First-principles data

ordered Hg0.75Zn0.25Te [I-42m] | HSE06 | calculated minimum direct band gap 0.408 eV | directional harmonic mean hole mass ⟨1/m_h*⟩⁻¹ 0.081 m_e
ordered In0.5Al0.5P0.5As0.5 [P3m1], at 2 GPa | DD-r²SCANH | calculated minimum direct band gap 2.349 eV
2H-molybdenum ditelluride [P6_3/mmc], +2% biaxial strain in the (0001) plane, other dimensions held | HSE06 | calculated minimum direct band gap 1.240 eV; vs experiment: MoTe2 (P63/mmc): smallest direct gap 1.06 eV (roughly, as the A exciton's energy, at an unstated temperature, by spectroscopic ellipsometry, on exfoliated multilayer flakes)
ZrOSe [P4/nmm] | r²SCAN | calculated minimum direct band gap 1.009 eV
CsO3Cl [P2_1/m] | HSE06 | calculated minimum direct band gap 7.417 eV
ordered Mg0.5Cd0.5S0.25Te0.75 [Cm], at 1 GPa | HSEsol | calculated minimum direct band gap 2.106 eV
8H-silicon carbide, at 5 GPa | r²SCAN | calculated minimum direct band gap 3.288 eV; vs experiment: SiC (cubic, F-43m) at ambient pressure: smallest direct gap 6.0 eV (300 K)
K2NaInI4 [P2/m] | HISS+SOC | calculated minimum direct band gap 3.669 eV
rubidium yttrium oxide RbYO2 [P6_3/mmc], on the lattice of CsYO2 | HSE06 | calculated minimum direct band gap 4.546 eV
CsBi2F7 [Cmmm], at 7.5 GPa | r²SCAN0 | calculated minimum direct band gap 5.970 eV
ordered Ba0.75Sr0.25C2 [C2], +1.8% shear strain between [100] and [010] | DD-RSH-CAM+SOC | calculated minimum direct band gap 4.883 eV
TiSi2C3 [P3m1], -1% uniaxial strain along [0001] | HSE06 | calculated minimum direct band gap 2.094 eV
Cu2GaBTe4 [I-4] | rev-vdW-DF2 | calculated minimum direct band gap 0.511 eV
ordered Mg0.25Zn0.75Te [P-43m] | PBEsol | calculated minimum direct band gap 1.329 eV; vs experiment: Mg0.25Zn0.75Te (alloy, F-43m): band gap 2.4 eV (UV-vis-NIR transmittance)
strontium silver sulfide SrAg2S2 [I4_1/amd], +2% uniaxial strain along [110] | LDA | calculated minimum direct band gap 1.959 eV
ThTeF2 [Pmmn], -2.4% uniaxial strain along [001], other dimensions held | r²SCAN+rVV10 | calculated minimum direct band gap 1.712 eV
MgScNO [P4/mmm], at 6 GPa | HSE06 | calculated minimum direct band gap 1.974 eV
ordered Mg0.5Cd0.5O [R3m], at 2 GPa | HSE06 | calculated minimum direct band gap 2.191 eV
MgHgI2 [P63/mmc] | DD-r²SCANH | calculated minimum direct band gap 4.739 eV
ordered Mg0.25Hg0.5Zn0.25Te [Pmm2] | r²SCAN0 | calculated minimum direct band gap 2.041 eV
KHg2BSe2S2 [Pmn2_1], on the lattice of AgHg2BSe2S2 | PBEsol+D3(BJ) | calculated minimum direct band gap 0.676 eV
CsBaCO3F [P-6m2] | HSE06 | calculated minimum direct band gap 5.904 eV
BaAg2Se2 [I4/mmm], on the lattice of BaAg2S2 | DSH | calculated minimum direct band gap 1.843 eV
zirconium palladium oxide ZrPd2O6 [P-31m], +1% uniaxial strain along [1-100] | mBJ | calculated minimum direct band gap 2.109 eV
beryllium sulfide (BeS) [P4_2/mnm] | B3PW91 | calculated minimum direct band gap 5.384 eV
zinc blende ZnSe, +1.8% shear strain between [110] and [001] | HSE06 | calculated minimum direct band gap 2.378 eV; vs experiment: unstrained ZnSe (F-43m): band gap 2.69 eV (direct)
ZnAlPSe [R3m], +1.6% biaxial strain in the (0001) plane | HSE06 | calculated minimum direct band gap 2.950 eV
AlHI [Immm] | r²SCAN (remark: doubtful: it relaxed to a cell whose proportions differ from the given one's by over 8%) | calculated minimum direct band gap 1.733 eV
scandium yttrium nitride ScY4N5 [I4/m], on the lattice of ScIn4N5 | TASK | calculated minimum direct band gap 1.037 eV
sodium barium arsenide NaBaAs [F-43m], on the lattice of NaBaSb | vdW-DF-C09 | calculated minimum direct band gap 1.112 eV
GaBNP [Pmc21], -3.6% uniaxial strain along [100] | PBEsol (remark: doubtful: the gap is so narrow that the bands may be crossed or inverted) | calculated minimum direct band gap 0.309 eV
RhPSe [P2_13], at 10 GPa | HSE12s | calculated minimum direct band gap 2.317 eV